Calculated properties

compound, symmetry, case, theory, cell volume per atom [Å3/atom], lab value
Y4AuZn, P4/mmm, +1.2% biaxial strain in the (001) plane, DFT (PBEsol), 25.6, -
Cd3 Hg1 S1 Se3, Pm, -, HSE06 hybrid DFT, 28.3, -
Sc3InAl2N6, Amm2, -, r2SCAN meta-GGA, 10.7, -
Ge1 Mg1 S3, C2/c, -, DFT (PBEsol), 20.6, -
copper cadmium tin selenide (Cu2CdSnSe4), C2, -, r2SCAN meta-GGA, 24.6, Cu2CdSnSe4 (I-42m): volume = 24.26 Å³/atom (diffraction)
Al1 Ru7, Fm-3m, -, r2SCAN meta-GGA, 13.6, -
F6 La1 Na1 Rb2, I4/m, -, DFT (PBEsol), 18.5, -
Cr1 O8 Rb3, I-42m, -, SevenNet-0+D3(BJ) (machine-learned potential), 15.9, -
Cd2 Hg3 Se6 Zn1, Cm, at p = 4 GPa, Stillinger-Weber (force field), 25.3, -
Mo4Nb, I4/m, -, PET-OMat-S (machine-learned potential), 16.2, -
Cu1 Ga12 Nb8 Ni3, R-3m, -, DFT (PBEsol), 14.4, -
mercuric telluride (HgTe), F-43m, (110) plane strained biaxially by -2%, r2SCAN meta-GGA, 34.8, unstrained HgTe (F-43m): volume = 33.70 Å³/atom (diffraction)
Br3 Cl2 Ge1 I1 K2, Cm, -, PET-OMat-S (machine-learned potential), 33.9, -
Cr3 Re2 W6, C2/m, -, DFT (PBEsol), 14.4, -
monoclinic Ba2BiTaO6, -, uniaxial strain ∥ [010]: -3%, HSE06 hybrid DFT, 15.5, -
Ge3 Sc2 Se3 Te3, R3m, (0001) plane strained biaxially by +3.6%, r2SCAN+rVV10, 27.6, -
Pd8 Zr1, I4/mmm, at p = 8 GPa, DFT (PBEsol), 14.5, -
Al2 Au1 Ge1 Sr1, I4mm, at p = 1.5 GPa, mBEEF, 20.4, -
Ni1 Pd1 Pt1 Si3 Zr3, P-62m, -, r2SCAN meta-GGA, 16.3, -
Hg2 Mg1 Te4 Zn1, R3m, -, DFT (PBEsol), 32.6, -
Cu2 Hf3 Pd1 Zn3, P-62m, -, MACE-MPA-0 (machine-learned potential), 16.4, -
TaNbIr, Fmmm, -, SevenNet-l3i5 (machine-learned potential), 17.7, -
Mg1 S4 Zn3, R3m, -, r2SCAN meta-GGA, 20.3, -
NbS, P-6m2, -2% biaxial strain in the (10-10) plane, r2SCAN+rVV10+SOC, 15.2, unstrained NbS (P-6m2): volume = 15.55 Å³/atom (diffraction)
Cu2 Ge1 Hg1 Se3 Te1, Cm, -, PET-MAD-S 1.6 (machine-learned potential), 24.6, -
B8 barium monoxide, -, -, HSE06 hybrid DFT, 20.4, -
Pt3S2Se2Te2, P3m1, +3% uniaxial strain along [11-20], rev-vdW-DF2, 21.2, -
Al1 Ca1 Ni2, P4/mmm, -, HSE06 hybrid DFT, 15.4, -
C1 Hf4 N4 Nb1, R3m, -, MACE-MPA-0 (machine-learned potential), 11.7, -
Cu3 O2, R-3m, -, MACE-MPA-0 (machine-learned potential), 13.9, -
Ba1 O8 Pb1 Sc4, F-43m, -, r2SCAN meta-GGA, 14.8, -
Be1 Mg1 P4 Si2, I-4, -, PBEsol0, 18.4, -